Simulation summary

When YRu2Si2 (I4/mmm) is calculated with GGA-PBEsol, the elastic tensor component C33 is 242.4 GPa, the elastic tensor component C44 is 75.69 GPa, the Poisson's ratio νH in the Hill approximation is 0.283, the polycrystalline P-wave velocity is 6.224 km/s, the S-wave velocity of the polycrystalline material is 3.422 km/s and the Debye temperature derived from elastic moduli is 448.2 K. When AlBAs2 (P3m1) is calculated with GGA-PBEsol, the elastic tensor component C33 is 244.6 GPa, the elastic tensor component C44 is 46.35 GPa, the Poisson's ratio νH in the Hill approximation is 0.231, the estimated Vickers hardness (empirical correlation) is 8.995 GPa, the polycrystalline P-wave velocity is 6.289 km/s and the S-wave velocity of the polycrystalline material is 3.721 km/s. When W2RhAl5 (P4/mmm) is calculated with GGA-PBEsol, the elastic tensor component C33 is 272.2 GPa, the elastic tensor component C44 is 96.00 GPa, the Poisson's ratio νH in the Hill approximation is 0.308, the polycrystalline P-wave velocity is 5.670 km/s, the S-wave velocity of the polycrystalline material is 2.986 km/s and the Debye temperature derived from elastic moduli is 405.3 K. We ran r²SCAN on RuNiSi4 (P4/mmm) and found that its elastic tensor component C33 is 233.6 GPa, its elastic tensor component C44 is 81.71 GPa, its Drude plasma energy ħω_p averaged over directions is 5.250 eV, its unscreened plasma energy in the basal plane is 5.546 eV, its ωp ∥ c is 4.602 eV and its orientationally averaged ρλ figure of merit is 12.87 10⁻¹⁶ Ω m². We ran GGA-PBEsol on ThCr2Si2-type LaIr2Si2 and found that its elastic tensor component C33 is 230.2 GPa, its elastic tensor component C44 is 115.8 GPa, its Poisson's ratio νH in the Hill approximation is 0.232, its polycrystalline P-wave velocity is 5.270 km/s, its S-wave velocity of the polycrystalline material is 3.114 km/s and its Debye temperature derived from elastic moduli is 397.6 K. We ran GGA-PBEsol on ordered ZnS0.5Te0.5 (R3m) and found that its elastic tensor component C33 is 115.5 GPa, its elastic tensor component C44 is 23.20 GPa, its Poisson's ratio νH in the Hill approximation is 0.303, its polycrystalline P-wave velocity is 4.324 km/s, its S-wave velocity of the polycrystalline material is 2.300 km/s and its Debye temperature derived from elastic moduli is 267.3 K. When Ti2NbRu3 (P4/mmm) is calculated with GGA-PBEsol, the elastic tensor component C33 is 383.8 GPa, the elastic tensor component C44 is 90.88 GPa, the Drude plasma energy ħω_p averaged over directions is 4.126 eV, the unscreened plasma energy in the basal plane is 4.625 eV, the ωp ∥ c is 2.879 eV and the orientationally averaged ρλ figure of merit is 13.84 10⁻¹⁶ Ω m². When CuAu-ordered Ga0.5Al0.5As (P-4m2) (uniaxially strained by -2.4% along [001]) is calculated with GGA-PBEsol, the elastic tensor component C33 is 103.6 GPa, the elastic tensor component C44 is 54.01 GPa, the E_strain is 3.007 meV per atom, the σ (uniaxial, tension positive) is -1.706 GPa, the Poisson's ratio νH in the Hill approximation is 0.263 and the polycrystalline P-wave velocity is 5.313 km/s. When ordered ZnSe0.5Te0.5 (R3m) is calculated with GGA-PBEsol, the elastic tensor component C33 is 104.5 GPa, the elastic tensor component C44 is 22.38 GPa, the Poisson's ratio νH in the Hill approximation is 0.302, the polycrystalline P-wave velocity is 4.039 km/s, the S-wave velocity of the polycrystalline material is 2.150 km/s and the Debye temperature derived from elastic moduli is 244.1 K. When HfWRuC (P-6m2) is calculated with GGA-PBEsol, the elastic tensor component C33 is 513.3 GPa, the elastic tensor component C44 is 95.46 GPa, the Poisson's ratio νH in the Hill approximation is 0.303, the polycrystalline P-wave velocity is 5.411 km/s, the S-wave velocity of the polycrystalline material is 2.878 km/s and the Debye temperature derived from elastic moduli is 401.5 K. When hexagonal ZnSe is calculated with GGA-PBEsol, the elastic tensor component C33 is 124.3 GPa, the elastic tensor component C44 is 23.41 GPa, the Poisson's ratio νH in the Hill approximation is 0.312, the polycrystalline P-wave velocity is 4.391 km/s, the S-wave velocity of the polycrystalline material is 2.295 km/s and the Debye temperature derived from elastic moduli is 271.1 K. In experiments on ZnSe (F-43m), the Poisson's ratio is 0.28 (polycrystal, CVD), the longitudinal speed of sound is 4.37 km/s, the transverse speed of sound is 2.46 km/s and the Debye temperature is 289 K (calorimetric, low-temperature heat capacity). We ran GGA-PBEsol on Hf2ZrC3 (I4/mmm) and found that its elastic tensor component C33 is 533.2 GPa, its elastic tensor component C44 is 167.2 GPa, its Poisson's ratio νH in the Hill approximation is 0.203, its polycrystalline P-wave velocity is 6.758 km/s, its S-wave velocity of the polycrystalline material is 4.126 km/s and its Debye temperature derived from elastic moduli is 586.3 K. When HfSiC2 (P3m1) (biaxially strained by +0.8% in the (0001) plane) is calculated with GGA-PBEsol, the elastic tensor component C33 is 217.9 GPa, the elastic tensor component C44 is 50.72 GPa, the E_strain is 1.124 meV per atom, the average in-plane stress (tensile positive) is 1.874 GPa, the Poisson's ratio νH in the Hill approximation is 0.332 and the polycrystalline P-wave velocity is 5.830 km/s. We ran rev-vdW-DF2 on SiC (P-6m2) (biaxially strained by -1.5% in the (0001) plane) and found that its elastic tensor component C33 is 33.15 GPa, its elastic tensor component C44 is 7.57 GPa, its E_strain is 14.13 meV per atom, its average in-plane stress (tensile positive) is -11.14 GPa and its Poisson's ratio νH in the Hill approximation is 0.271. When SiC (α (mainly 6H), P63mc) is measured, the Poisson's ratio is 0.16 (ceramic, pressureless sintered with B, residual graphite, density 3.163 g/cm3, ultrasonic wave speeds). We ran GGA-PBEsol on Ir3Sn2S2 (R-3m) and found that its elastic tensor component C33 is 235.0 GPa, its elastic tensor component C44 is 57.43 GPa, its Poisson's ratio νH in the Hill approximation is 0.289, its polycrystalline P-wave velocity is 4.363 km/s, its S-wave velocity of the polycrystalline material is 2.375 km/s and its Debye temperature derived from elastic moduli is 302.2 K. When NiAl2 (P-3m1) is calculated with GGA-PBEsol, the elastic tensor component C33 is 301.7 GPa, the elastic tensor component C44 is 59.42 GPa, the Poisson's ratio νH in the Hill approximation is 0.308, the polycrystalline P-wave velocity is 6.459 km/s, the S-wave velocity of the polycrystalline material is 3.401 km/s and the Debye temperature derived from elastic moduli is 475.3 K. When AlB2-type TiB2 is calculated with GGA-PBEsol, the elastic tensor component C33 is 473.8 GPa, the elastic tensor component C44 is 275.2 GPa, the Poisson's ratio νH in the Hill approximation is 0.121, the polycrystalline P-wave velocity is 11.67 km/s, the S-wave velocity of the polycrystalline material is 7.665 km/s and the Debye temperature derived from elastic moduli is 1231 K. In experiments on it, the C33 is 440 GPa (hexagonal, single crystal, 298 K), the C44 is 262.6 GPa (single crystal, 300 K), the Poisson's ratio is 0.11 (ceramic, hot pressed), the longitudinal speed of sound is 10.79 km/s (ceramic, sample density 4.36 g/cm3), the transverse speed of sound is 7450 m/s, or 7.45 km/s (ceramic, ultrasonic) and the Debye temperature is 807 K (calorimetric, low-temperature heat capacity). When chalcopyrite MgGeAs2 is calculated with GGA-PBEsol, the elastic tensor component C33 is 67.42 GPa, the elastic tensor component C44 is 36.25 GPa, the Poisson's ratio νH in the Hill approximation is 0.310, the polycrystalline P-wave velocity is 4.660 km/s, the S-wave velocity of the polycrystalline material is 2.445 km/s and the Debye temperature derived from elastic moduli is 279.7 K. When NbAlC2 (P3m1) is calculated with r²SCAN, the elastic tensor component C33 is 109.3 GPa, the elastic tensor component C44 is 111.5 GPa, the Drude plasma energy ħω_p averaged over directions is 1.961 eV, the unscreened plasma energy in the basal plane is 2.009 eV, the ωp ∥ c is 1.861 eV and the orientationally averaged ρλ figure of merit is 53.36 10⁻¹⁶ Ω m². When delafossite AgInO2 (R-3m) (biaxially strained by -0.5% in the (0001) plane) is calculated with GGA-PBEsol, the elastic tensor component C33 is 327.7 GPa, the elastic tensor component C44 is 10.66 GPa, the E_strain is 0.631 meV per atom, the average in-plane stress (tensile positive) is -0.989 GPa and the Poisson's ratio νH in the Hill approximation is 0.386. When KYO2 (R-3m) (in the KLaO2 lattice) is calculated with BLYP, the elastic tensor component C33 is 77.55 GPa, the elastic tensor component C44 is 21.33 GPa, the Poisson's ratio νH in the Hill approximation is 0.174, the polycrystalline P-wave velocity is 4.893 km/s, the S-wave velocity of the polycrystalline material is 3.073 km/s and the Debye temperature derived from elastic moduli is 373.7 K. When stishovite (SiO2) is calculated with GGA-PBEsol, the elastic tensor component C33 is 716.3 GPa, the elastic tensor component C44 is 240.4 GPa, the frequency of the highest optical mode at Γ in the computed cell is 926.0 1/cm, the Poisson's ratio νH in the Hill approximation is 0.210, the polycrystalline P-wave velocity is 11.67 km/s and the S-wave velocity of the polycrystalline material is 7.070 km/s. Experimentally, it has a C33 of 776 GPa (stishovite (rutile structure), 298 K), a C44 of 252 GPa (stishovite (rutile structure), 298 K), a Poisson's ratio of 0.204 (ultrasonic sound velocities), a longitudinal speed of sound of 11.92 km/s (stishovite, 300 K) and a transverse speed of sound of 7.36 km/s (stishovite, 298 K, isotropic average from elastic moduli). We ran GGA-PBEsol on corundum-type Ga2O3 (under 3 GPa pressure) and found that its elastic tensor component C33 is 353.1 GPa, its elastic tensor component C44 is 85.15 GPa, its Poisson's ratio νH in the Hill approximation is 0.314, its polycrystalline P-wave velocity is 7.487 km/s, its S-wave velocity of the polycrystalline material is 3.900 km/s and its Debye temperature derived from elastic moduli is 611.2 K. In the lab, Ga2O3 (C2/m) at ambient pressure shows a Debye temperature of 738 K. In the lab, Ga2O3 (β, C2/m) at ambient pressure shows a Poisson's ratio of 0.295 (298 K, Voigt average of measured single-crystal stiffnesses). When CaNi2Ge2 (I4/mmm) is calculated with GGA-PBEsol, the elastic tensor component C33 is 152.6 GPa, the elastic tensor component C44 is 46.02 GPa, the Poisson's ratio νH in the Hill approximation is 0.311, the polycrystalline P-wave velocity is 4.994 km/s, the S-wave velocity of the polycrystalline material is 2.615 km/s and the Debye temperature derived from elastic moduli is 344.9 K. We ran GGA-PBEsol on ZrSiC2 (P3m1) (biaxially strained by -1.5% in the (0001) plane) and found that its elastic tensor component C33 is 261.3 GPa, its elastic tensor component C44 is 19.63 GPa, its E_strain is 4.187 meV per atom, its average in-plane stress (tensile positive) is -3.398 GPa, its Poisson's ratio νH in the Hill approximation is 0.377 and its polycrystalline P-wave velocity is 7.175 km/s. We ran GGA-PBEsol on HfNbC2 (I4_1/amd) and found that its elastic tensor component C33 is 627.3 GPa, its elastic tensor component C44 is 179.8 GPa, its Poisson's ratio νH in the Hill approximation is 0.205, its polycrystalline P-wave velocity is 7.306 km/s, its S-wave velocity of the polycrystalline material is 4.452 km/s and its Debye temperature derived from elastic moduli is 647.3 K. When SrGaSiH (P3m1) (+1.2% biaxial strain in the (0001) plane) is calculated with GGA-PBEsol, the elastic tensor component C33 is 61.99 GPa, the elastic tensor component C44 is 43.89 GPa, the E_strain is 2.691 meV per atom, the average in-plane stress (tensile positive) is 2.047 GPa, the Poisson's ratio νH in the Hill approximation is 0.165 and the polycrystalline P-wave velocity is 5.086 km/s. We ran GGA-PBEsol on Ta2WN3 (P-6m2) and found that its elastic tensor component C33 is 767.5 GPa, its elastic tensor component C44 is 180.6 GPa, its Drude plasma energy ħω_p averaged over directions is 4.482 eV, its unscreened plasma energy in the basal plane is 4.792 eV, its ωp ∥ c is 3.787 eV and its orientationally averaged ρλ figure of merit is 11.97 10⁻¹⁶ Ω m². We ran GGA-PBE on AlB2N3 (I-4m2) and found that its elastic tensor component C33 is 585.4 GPa, its elastic tensor component C44 is 243.8 GPa, its Poisson's ratio νH in the Hill approximation is 0.188, its estimated Vickers hardness (empirical correlation) is 33.76 GPa, its polycrystalline P-wave velocity is 13.10 km/s and its S-wave velocity of the polycrystalline material is 8.119 km/s. When KLaS2 (R-3m) is calculated with GGA-PBEsol, the elastic tensor component C33 is 56.27 GPa, the elastic tensor component C44 is 22.19 GPa, the Poisson's ratio νH in the Hill approximation is 0.253, the polycrystalline P-wave velocity is 4.503 km/s, the S-wave velocity of the polycrystalline material is 2.588 km/s and the Debye temperature derived from elastic moduli is 281.2 K. We ran GGA-PBEsol on TiSiC2 (R3m) (biaxially strained by +1.5% in the (0001) plane) and found that its elastic tensor component C33 is 348.8 GPa, its elastic tensor component C44 is 35.13 GPa, its E_strain is 6.234 meV per atom, its average in-plane stress (tensile positive) is 5.748 GPa, its Poisson's ratio νH in the Hill approximation is 0.321 and its polycrystalline P-wave velocity is 8.757 km/s. We ran GGA-PBEsol on CaCu5-type YCu5 (P6/mmm) and found that its elastic tensor component C33 is 216.7 GPa, its elastic tensor component C44 is 50.91 GPa, its Poisson's ratio νH in the Hill approximation is 0.323, its polycrystalline P-wave velocity is 4.963 km/s, its S-wave velocity of the polycrystalline material is 2.538 km/s and its Debye temperature derived from elastic moduli is 348.7 K.